monoclinic YScAl$_4$N$_6$ (#8) | MACE-MPA-0 (machine-learned potential) | bulk modulus K: 192 GPa
(001)-oriented monoclinic CoCu surface (#10), thickness t = 18.2 Å | PBE | DOS within ~0.2 eV of E$_F$: 0.843 states/eV per atom | DOS spin polarization near E$_F$: -62.55 % | largest local spin magnetic moment μ$_{spin}$: 1.675 μ_B
Ga2SSe, sheet | HSEsol (remark: doubtful) | CBM depth below vacuum: 3.86 eV
(0001)-oriented hexagonal Hf$_3$Sb surface (#194), thickness t = 7.7 Å | LDA (remark: doubtful: it includes the strain energy of another functional's geometry) | E$_{surf}$: 1.48 J/m2
(110)-oriented zinc blende ZnS surface (#216), thickness t = 15.2 Å | Stillinger-Weber (force field) | E$_{surf}$: 1.19 J/m2
(010)-oriented orthorhombic Ca$_2$In surface (#62), thickness t = 5.3 Å | PBEsol | E$_{surf}$: 0.60 J/m2
Mg$_5$ZnO$_6$, (100)-cut slab, approximately 13 Å thick | LAK | CBM depth below vacuum: 1.62 eV
CdTaVO6 (Cm), (010) surface, 5.5 Å film | PBE | ionization potential: 7.26 eV
tetragonal ordered Sn$_{0.5}$Si$_{0.5}$O$_2$ (#113) | PBE | volume: 10.2 Å3/atom
CoSi, (110)-cut slab, approximately 10 Å thick, with Ir on the outermost Co sites | LDA (remark: doubtful) | work function Φ: 4.68 eV
(11$\bar{2}$0)-oriented rhombohedral VWCN surface (#160), thickness t = 4.5 Å | PBE | DOS within ~0.2 eV of E$_F$: 0.553 states/eV per atom
(11$\bar{2}$0)-oriented rhombohedral Ba$_2$ScTaS$_6$ surface (#148), thickness t = 14.1 Å | HSE06 | calculated direct gap E$_g$,dir: 1.722 eV
CuPt-ordered In$_{0.5}$Ga$_{0.5}$Sb, neutral vacancy on the Sb sublattice (next to 1 Ga and 3 In), relative to the pure elements, supercell of 28 atoms | PET-MAD-S 1.6 (machine-learned potential) | E$_{form}$: 2.03 eV
monoclinic ZrSSe (#12), atomically thin sheet, 1-layer | HSE06@PBE | calculated bandgap energy: 1.69 eV; vs expt.: bulk ZrSSe (alloy, P-3m1): band gap 1.32 eV (optical absorption)
monoclinic Cr$_5$Te$_5$S$_3$ (#8) | PBE | net magnetization: 1.08 μB/atom
rhombohedral Li$_2$ZrMoO$_6$ (#146), Co dopant on a Li site (3-fold site), 1 of 8 replaced | PBE | calculated widest gap in the density of states around E$_F$: 0.687 eV | calculated ε(lowest unoccupied) − ε(highest occupied): 0.342 eV
(010)-oriented orthorhombic Ni$_2$Ge surface (#62), thickness t = 3.8 Å | r2SCAN (remark: doubtful: it includes the strain energy of another functional's geometry) | E$_{surf}$: 1.79 J/m2
(110)-oriented orthorhombic ordered Hf$_{0.5}$Ti$_{0.5}$Si$_2$ surface (#22), thickness t = 8.5 Å | PBE | work function Φ: 4.09 eV
orthorhombic AgF$_2$ | PBE+D3(BJ) | volume: 14.4 Å3/atom; vs expt.: volume 13.80 Å³/atom (diffraction)
monoclinic PbGeBr$_2$I$_2$ (#10), atomically thin sheet, 2-layer | HSE03 | CBM depth below vacuum: 4.14 eV
orthorhombic Sr$_4$Pt$_3$AuAs$_4$ (#25), neutral vacancy on the As sublattice (site 3 of 4), relative to the pure elements, supercell of 24 atoms | PBE (remark: doubtful) | E$_{form}$: 2.55 eV
tetragonal ordered Ge$_{0.5}$Si$_{0.5}$O$_2$ (#109), Ga dopant on a Ge site, 1 of 6 replaced | PBEsol | unit-cell parameter a: 6.107 Å | lattice parameter c: 5.596 Å | avg. dopant–NN distance (6 neighbors): 1.929 Å | relative change in volume per atom: 0.734 %
α-Co (#194), ε$_{biaxial}$ = -1.2%, strain plane (0001) | PBEsol | largest local spin magnetic moment μ$_{spin}$: 1.558 μ_B; vs expt.: unstrained Co (P63/mmc): ordered moment 1.72 μB (for Co, 0 K, neutron diffraction)
monoclinic MgGeO$_3$ (#12) | LDA | formation energy per atom: -2.46 eV atom⁻¹; vs expt.: MgGeO3 (phase not stated): formation enthalpy -1208.3 kJ/mol (298 K)